HSE06 gives SrRbCsSi4 (P21) a calculated energy band gap of 1.9 eV.
r2SCAN gives CuAl3O6 (P2/m) a formation energy of -2.5 eV atom⁻¹.
r²SCAN+rVV10 predicts that Sn2ZrO4 (P4/nmm) has an average volume per atom of 14 Å³/atom.
AFQMC on cohesion (against r²SCAN) gives B5O3N3 (Ama2) an AFQMC correction to the cohesive energy of -0.09 eV atom⁻¹.
r2SCAN predicts that Ga2Ni3Ge (C2/m) has a formation energy of -0.3 eV atom⁻¹.
r²SCAN+rVV10 predicts that RhCoFeSbAs4 (Pc) has a formation energy of -0.3 eV atom⁻¹.
r2SCAN predicts that SiO2 (I-43m) has a formation energy of -3.0 eV atom⁻¹. As measured, SiO2 (phase not stated) has a formation enthalpy of -911 kJ/mol.
r2SCAN predicts that RuSbO4 (I41md) has a net magnetic moment μ of 0.0 μ_B/atom.
r2SCAN gives CoGa2 (P4/mmm) a theoretical density of 7.52 g cm⁻³, an E_coh per atom of 3.67 eV atom⁻¹ and a DOS at the Fermi level of 0.523 per eV per atom.
vdW-DF-cx gives BiAuBa (F-43m) a theoretical density of 9.27 g cm⁻³, a decomposition energy (negative if stable) of 135 meV/atom and a DOS at the Fermi level of 0.04 per eV per atom.
r²SCAN+rVV10 predicts that MoAl2Te4 (C2/m) has a formation energy of -0.4 eV atom⁻¹.
r²SCAN+rVV10 predicts that ZrAl2S5 (P3m1) has an average volume per atom of 21 Å³/atom.
r²SCAN+U predicts that MnCoYF7 (P21/c) has a formation energy of -3.4 eV atom⁻¹.
r2SCAN gives SnZrSc2O6 (R3) a theoretical density of 5.11 g cm⁻³, a decomposition energy (negative if stable) of 180 meV/atom and an E_coh per atom of 6.56 eV atom⁻¹.
r²SCAN+rVV10 predicts that ZrNBr (Pmmn) has an average volume per atom of 21 Å³/atom. When ZrNBr (Pmmn) is measured, the volume is 21.37 Å³/atom (diffraction).
r2SCAN gives Cr2N (Pnnm) a largest local moment of 2.12 μB, a saturation magnetization of 0.00 T, an absolute spin polarisation at the Fermi level of 0.00 % and an energy of the lowest non-ferromagnetic order relative to the ferromagnetic state of -264 meV per magnetic atom.